{"compound": "ordered Cd0.25Zn0.75Se", "space_group": "I-42m", "method": "HSE06 hybrid DFT", "theoretical smallest direct gap [eV]": 2.064, "experimental value": "Cd0.25Zn0.75Se (alloy, F-43m): band gap 2.46 eV (film, 15 K, photoluminescence)"}
{"compound": "Al2AsIn3Sb4", "space_group": "Imm2", "method": "r²SCAN+D3(BJ)", "hole mass (harmonic mean over directions) [m_e]": 0.115}
{"compound": "BaHgIn", "space_group": "P63/mmc", "method": "SG4", "remark": "doubtful", "density of states within about 0.2 eV of the Fermi level [states/eV per atom]": 0.576}
{"compound": "K2SeSnTe", "space_group": "P21/m", "system": "uniaxial [010] strain of +0.75%", "method": "HSE06 hybrid DFT", "lattice constant a [Å]": 9.248, "lattice constant b [Å]": 4.518, "lattice constant c [Å]": 9.828, "density [g/cm³]": 3.345, "mean distance to the nearest neighbour [Å]": 2.948, "shortest distance from Se to its first shell of neighbours [Å]": 2.580}